Calculated properties

compound & symmetry & system & method & remark & average volume per atom [Å3/atom] & observed \\
\hline
AgSb2F12 & P-1 & - & r2SCAN+D3(BJ) & - & 14 & volume 14.65 Å³/atom (diffraction) \\
monoclinic K$_{2}$N$_{2}$F & C2/m & - & r2SCAN+rVV10 & - & 18 & - \\
monoclinic SrZrFe$_{4}$Ge$_{4}$ & C2/m & no spin & PBEsol & - & 16 & - \\
trigonal Hg$_{2}$ZnTe$_{3}$ & P$\bar{3}$m1 & - & HSE06 & - & 27 & - \\
C6H9N5Pd & P-1 & at 2 GPa & rVV10 & - & 9 & C6H9N5Pd (P-1) at ambient pressure: volume 10.02 Å³/atom (150 K, diffraction) \\
cubic Pt$_{2}$Zn & Fd$\bar{3}$m & - & r2SCAN+SOC & - & 17 & - \\
hexagonal scandium(III) iodide & P6$_{3}$/m & - & r2SCAN & - & 46 & - \\
HfVO4 & C2/m & - & PET-OMat-S (machine-learned potential) & - & 13 & - \\
tetragonal Pt$_{6}$CdAl & P4/mmm & - & r2SCAN-L & - & 16 & - \\
Ti2WAl2 & C2/m & -2.4% biaxial strain in the (001) plane & EAM (force field) & doubtful: it relaxed to a cell whose proportions differ from the given one's by over 8% & 17 & - \\
orthorhombic SrSiOSe$_{2}$ & P2$_{1}$2$_{1}$2$_{1}$ & - & r2SCAN+rVV10 & - & 23 & - \\
CuScSeTe & R3m & - & LDA & - & 25 & - \\